vdW-DF predicts that ordered Ta₀.₅Nb₀.₅As₀.₅P₀.₅ (Imm2, #44) (-0.75% isotropic strain within the (001) plane) has a ⟨vF⟩ of 3.252 10⁵ m/s. GGA-PBEsol predicts that D022 NbAl3 (I4/mmm) has a cell volume per atom of 15.6 Å³/atom. r²SCAN predicts that half-Heusler PtHfGe has a lowest ω_opt(Γ) (< 0 if imaginary) of 172.3 1/cm. GGA-PBEsol predicts that the lithium manganese antimonide LiMnSb₂ (P4/nmm, #129) (in the MgMnSb₂ lattice) has a maximum local spin moment of 3.258 μB. GGA-PBEsol gives PbCdSSe (R3m, #160) a cell volume per atom of 23.9 Å³/atom. Stillinger-Weber (force field) gives ordered HgS₀.₅Se₀.₅ (P3m1, #156) (remark: without LO-TO splitting) a top zone-centre optical mode of 342 1/cm. BLYP predicts that ordered GaP₀.₅Sb₀.₅ (P3m1, #156) (under biaxial strain of +2% in the (0001) plane, other dimensions fixed) has a density of states within about 0.2 eV of the Fermi energy of 0.079 states/eV per atom, a strain-induced change in total energy of 7.538 meV atom⁻¹ and a half-trace of the in-plane stress tensor (compression negative) of 2.049 GPa. GGA-PBEsol gives the potassium chromium hydride KCrH₃ (Pm3̄m, #221) a maximum local spin moment of 3.623 μB. r²SCAN predicts that boron nitride (F4̄3m, #216) has a cell volume per atom of 5.9 Å³/atom. When it is measured, the volume is 5.91 Å³/atom (diffraction). GGA-PBEsol predicts that zirconium orthosilicate (P4/nbm, #125) ([100]–[001] shear strain: +1.5%) (remark: doubtful) has a me* of 1.94 mₑ. GGA-PBEsol gives AlGa3P4 (P-43m) (on the lattice of AlIn3P4) a me* of 0.06 mₑ. rev-vdW-DF2 predicts that zirconium(IV) selenide (P3̄m1, #164) has a cell volume per atom of 25.2 Å³/atom. GGA-PBE predicts that a sheet of niobium tungsten sulfide NbW₃S₈ has a density of states within about 0.2 eV of the Fermi energy of 0.287 states/eV per atom. PBE+D3(BJ) predicts that Ga₂NP (P6̄m2, #187) has a heat of formation of 0.43 eV/atom. PET-OMAD-S (machine-learned potential) predicts that the indium aluminum sulfide InAlS₃ (R3c, #161) ([112̄0]–[0001] shear strain: +3%) has a strain-induced change in total energy of 1.780 meV atom⁻¹ and a σ_shear of 0.942 GPa. DFT-LDA predicts that stannite copper manganese tin selenide (in the Cu₂HgSnSe₄ lattice) has a density of states within about 0.2 eV of the Fermi energy of 0.219 states/eV per atom, a spin polarisation near the Fermi level of 9.69 % and a maximum local spin moment of 4.351 μB.